First-principles data

CdZnS$_{2}$ (space group No. 115); LDA+U; volume: 21.2 Å³ per atom
Al$_{3}$PAs$_{2}$ (space group No. 156), under biaxial strain of -2.4% in the (0001) plane; DFT-PBEsol; energy relative to the unstrained cell: 14.01 meV/atom; mean in-plane stress, positive in tension: -4.309 GPa
Ta$_{3}$NiSi$_{4}$ (space group No. 6), under biaxial strain of -3% in the (001) plane; RPBE; energy relative to the unstrained cell: 14.16 meV/atom; mean in-plane stress, positive in tension: -5.779 GPa
Mg2Zn3Te5 (space group Imm2); MACE-MPA-0 (machine-learned potential); volume: 31.7 Å³ per atom
ZnSiN$_{2}$ (space group No. 160); hybrid DFT (HSE06); theoretical band gap: 2.06 eV
YGaAlN3 (space group P21), +1.6% uniaxial strain along [010]; HSE06@PBE; theoretical smallest direct gap: 4.067 eV
GeO$_{2}$ (space group No. 182); DFT-PBE (remark: doubtful); lowest optical phonon at the zone centre (negative if imaginary): -97.81 cm⁻¹
GeSb$_{2}$Se$_{2}$Te$_{2}$, two-dimensional (2D) nanosheet, -1% in-plane uniaxial strain perpendicular to the shortest lattice vector; rVV10 (remark: doubtful); ionization energy: 4.53 eV
defect chalcopyrite CdAl$_{2}$Se$_{4}$ (space group No. 82), under biaxial strain of +1.6% in the (001) plane; DFT-PBEsol (remark: without LO-TO splitting); highest zone-center phonon: 366 cm⁻¹
BaNi$_{2}$PAs (space group No. 99), ferromagnetic; DFT-PBE; largest spin moment on one atom: 0.234 μB
wurtzite SiC, initially wurtzite; DFT-PBEsol (remark: without LO-TO splitting); highest zone-center phonon: 826 cm⁻¹; vs measured: SiC (3-layer polytype, F-43m): highest zone-centre phonon 795 cm⁻¹ (Raman)
AuAg2PdIn (space group R3m); DFT-PBEsol; density of states within about 0.2 eV of the Fermi level: 0.310 states/eV per atom
IrCoNiSi6 (space group I4mm); DFT-PBE; lattice constant a: 3.864 Å; lattice constant c: 16.77 Å; density: 6.345 g/cm³; mean distance to the nearest neighbour: 2.353 Å; shortest distance from Ir to its first shell of neighbours: 2.448 Å; longest distance from Ir to its first shell of neighbours: 2.481 Å
TiPdSi$_{2}$ (space group No. 26), under biaxial strain of -0.5% in the (100) plane; DFT-PBEsol; density of states within about 0.2 eV of the Fermi level: 0.439 states/eV per atom; energy relative to the unstrained cell: 0.489 meV/atom; mean in-plane stress, positive in tension: -0.833 GPa
Ni$_{3}$In$_{2}$Bi$_{2}$ (space group No. 12), under biaxial strain of +1.5% in the (100) plane; AM05; density of states within about 0.2 eV of the Fermi level: 0.534 states/eV per atom
NaSc2FeO6 (space group R-3); SevenNet-l3i5 (machine-learned potential); bulk modulus: 66 GPa